First-principles data

Formula & Space group & System & Functional & Atomic volume [Å^3/atom] & measured \\
\hline
CsB2AsO6 & Ima2, No. 46 & - & r2SCAN+rVV10 & 11.8 & - \\
Cs2MnF6 & Fm-3m & - & r2SCAN+rVV10 & 19.0 & - \\
Sn2BF7 & C2/m, No. 12 & - & r2SCAN+rVV10 & 14.9 & Sn2BF7 (P21/c): volume 16.80 Å³/atom (diffraction) \\
LaCa2H7 & R3m, No. 160 & - & r2SCANh & 12.7 & - \\
VNa2O3 & Pnma, No. 62 & - & r2SCAN+U & 12.1 & - \\
Ta2PbS3 & P-6m2, No. 187 & - & r²SCAN & 19.8 & - \\
TiHfCa2O6 & R3, No. 146 & - & r2SCANh & 12.7 & - \\
MnCsF4 & P4/mbm, No. 127 & - & r2SCAN+rVV10 & 16.5 & MnCsF4 (P4/nmm): volume 16.66 Å³/atom (diffraction) \\
SrNaAs & P-62m, No. 189 & - & GGA-PBE & 27.6 & volume 27.04 Å³/atom (diffraction) \\
LiCrVO4F & P-1 & - & r2SCAN+U & 11.6 & - \\
MgMnSi & P4/nmm & - & r²SCAN & 18.9 & - \\
orthorhombic lutetium manganite & - & - & r2SCAN+U & 11.0 & LuMnO3 (P63cm): volume 11.98 Å³/atom (diffraction) \\
NaLuF4 (sodium lutetium fluoride) & I4_1/amd, No. 141 & - & r²SCAN & 12.5 & - \\
K6Cu2O5 & C2/m & - & r²SCAN & 19.2 & - \\
BiInK2 & C2/c, No. 15 & - & r²SCAN & 40.1 & - \\
TcInSr2O6 & P4/m, No. 83 & - & r²SCAN & 13.1 & - \\
Rh2Cu & P-3m1 & - & GGA-PBE & 13.5 & - \\
Mg2La3Ca3As6 & R3, No. 146 & - & r²SCAN & 26.8 & - \\
MgTlLi3Te3 & Pmm2, No. 25 & spin-restricted & r2SCAN+rVV10 & 27.5 & - \\
CoF4 (cobalt tetrafluoride) & I4/mmm, No. 139 & - & r2SCAN+U & 12.2 & - \\
antiperovskite Ca3PN & Pnma, No. 62 & - & r²SCAN & 20.9 & Ca3PN (Pm-3m): volume 21.16 Å³/atom (diffraction) \\
Eu3(PO4)2 & R-3m & - & r²SCAN & 12.7 & - \\
PaTlF6 & R-3m, No. 166 & - & HSE & 20.9 & - \\
hexagonal potassium lithium sulfate & - & - & r2SCAN0 & 13.8 & volume 14.12 Å³/atom (diffraction) \\
GaAgRb2Br6 & I4/m, No. 87 & - & r2SCAN+rVV10 & 29.8 & - \\
AcF3 (actinium fluoride) & P6_3/m, No. 176 & - & r2SCAN+rVV10 & 18.2 & - \\
SnTlS2 & Fd-3m, No. 227 & - & r²SCAN & 24.9 & - \\
Au5Ag3S4 & P-1, No. 2 & - & r2SCAN+rVV10 & 22.1 & - \\
FeVO(PO4) & C2/c & - & r2SCAN+U & 11.2 & - \\
MnSiF6 & R-3 & - & r2SCAN+rVV10 & 11.4 & - \\
AgC4N3 (silver tricyanomethanide) & Ima2, No. 46 & - & r2SCAN+rVV10 & 14.8 & - \\
Au2CsF7 & C2/c, No. 15 & - & r²SCAN & 18.9 & - \\